Calculated properties

Calculations on trigonal Mo1 N3 Zr2 (space group P-3m1, trigonal) with SevenNet-0 (machine-learned potential) yield a single-crystal elastic constant C44 of 74.35 GPa, a VRH Poisson's ratio of 0.430, a longitudinal wave speed c_L in a polycrystal of 6.433 km/s, a polycrystalline shear wave velocity of 2.259 km/s and a Θ_D (elastic) of 338.4 K.

Calculations on cubic Ag1 Cd2 In1 (space group F-43m, cubic) with DFT-r2SCAN yield a volume of 21.5 Å^3/atom.

With DFT-r2SCAN, we obtain for a sheet of Bi4 Cd1 Sn1 Te8 an avg. NN distance r_NN of 3.016 angstrom, a vertical distance between the top and bottom atoms of 11.49 angstrom, a lattice parameter along the a axis of 4.438 angstrom, a b-axis length of 7.659 angstrom and an average nearest-neighbor distance at the 3-coordinate Cd site of 2.761 angstrom.

With PBE0@PBE, we obtain for Ba3ZrSn2O9 (space group Cmmm) (-2.25% biaxial strain in the (001) plane) a calculated minimum vertical band gap of 4.893 eV.

With DFT-PBE, we obtain for Ga3ScO6 (space group R3) (on the lattice of Ga3AlO6) a hole eff. mass (directional harmonic avg.) of 2.033 mₑ, a Voigt–Reuss–Hill shear modulus of 94.33 GPa, a VRH-averaged elastic modulus E of 252.7 GPa, a single-crystal elastic constant C11 of 420.8 GPa and a single-crystal elastic constant C12 of 232.1 GPa.

Calculations on orthorhombic In1 Sn1 (space group Cmme, orthorhombic) with DFT-PBE yield a lattice parameter along the a axis of 4.568 angstrom, a b-axis length of 4.634 angstrom, a lattice constant c of 10.56 angstrom, a crystal density of 6.937 g/cm3, an avg. NN distance r_NN of 3.254 angstrom and a minimum first-shell distance around In of 3.254 angstrom.

Calculations on AgGaSeS (space group I212121) (-2% biaxial strain in the (001) plane) with GLLB-SC yield a m_e* of 0.14 mₑ.

With DFT-PBEsol, we obtain for Fe7Co (space group Pmmm) (remark: doubtful: it includes the strain energy of another functional's geometry) an enthalpy of formation of 0.08 eV per atom.

Calculations on CsCl-type VRu with DFT (LDA) yield a volume of 12.8 Å^3/atom. Experimentally, it has a volume of 13.37 Å³/atom (diffraction).

With PET-MAD-S 1.6+D3(BJ) (machine-learned potential), we obtain for orthorhombic Hg6 S1 Se1 Te4 (space group C222, orthorhombic) (remark: without LO-TO splitting) a highest-frequency Γ mode without LO–TO splitting of 226 cm-1.

With mBJ, we obtain for orthorhombic K1 La1 O6 Ti2 (space group Pmm2, orthorhombic) (in the KLaHf2O6 lattice) a hole eff. mass (directional harmonic avg.) of 1.944 mₑ.

With PET-MAD-S 1.6 (machine-learned potential), we obtain for trigonal Ge5 Pb3 (space group P3m1, trigonal) a lowest optical phonon frequency at Γ (imaginary shown as negative) of 18.13 cm-1.

Calculations on In2AlAs2Sb (space group Imm2) with PET-OMat-S (machine-learned potential) yield a lowest optical phonon frequency at Γ (imaginary shown as negative) of 47.30 cm-1.

With DFT-r2SCAN, we obtain for Pb2GeSn (space group P3m1) (at 2 GPa) a relative volume variation of -4.690 %.

With DFT (LDA), we obtain for monoclinic Al4 As5 Ga3 P2 (space group Cm, monoclinic) (biaxial ε_∥ = -3%, (010) plane) a calculated minimum vertical band gap of 1.198 eV.

With MACE-MPA-0 (machine-learned potential), we obtain for Fe3Co4Pt (space group Cmmm) (+1.2% uniaxial strain along [001]) a strain energy E_s of 0.632 meV/atom and a uniaxial stress (+ tensile, − compressive) of 1.445 GPa.

Calculations on rhombohedral Co2 Cu1 Ni1 (space group R3m, rhombohedral) (biaxial ε_∥ = +2.4%, (10-10) plane) with MACE-MPA-0 (machine-learned potential) yield a strain energy E_s of 12.19 meV/atom and a direction-averaged in-plane stress σ_ip (positive for tension) of 6.925 GPa.

With DFT-PBEsol, we obtain for W3TiSi5 (space group Cm) an enthalpy of formation of -0.36 eV per atom.

Calculations on VNbN2 (space group P4/mmm) with DFT-PBE yield a net magnetic moment μ of 0.26 Bohr magnetons per atom.

Calculations on orthorhombic Si7 Sn9 (space group Cmm2, orthorhombic) (biaxial ε_∥ = +1.6%, (001) plane) with DFT-PBEsol yield a lattice parameter along the a axis of 8.676 angstrom, a b-axis length of 8.679 angstrom, a lattice constant c of 11.94 angstrom, a crystal density of 4.671 g/cm3, an avg. NN distance r_NN of 2.575 angstrom and a minimum first-shell distance around Sn of 2.597 angstrom.

Calculations on marcasite FeS2 (space group Pnnm) (-1.5% biaxial strain in the (001) plane) with WC yield a calculated energy band gap of 0.94 eV.

Calculations on Fe (space group I4/mmm) (-3.6% biaxial strain in the (110) plane) with DFT-PBE yield a volume of 10.4 Å^3/atom. Experiment gives unstrained Fe (Im-3m) a volume of 11.78 Å³/atom (298 K, diffraction).

With DFT-PBE, we obtain for monoclinic Al1 Ga1 Se3 (space group C2/m, monoclinic) (biaxial ε_∥ = +2%, (001) plane) a distance from aluminum to the furthest atom in its first coordination sphere of 2.698 angstrom and a lattice strain perpendicular to the (001) planes of -0.915 %.

Calculations on tetragonal Mo1 Ni1 O6 Pb2 (space group I4/m, tetragonal) with PBE+U yield a lattice parameter along the a axis of 5.631 angstrom and a lattice constant c of 8.102 angstrom.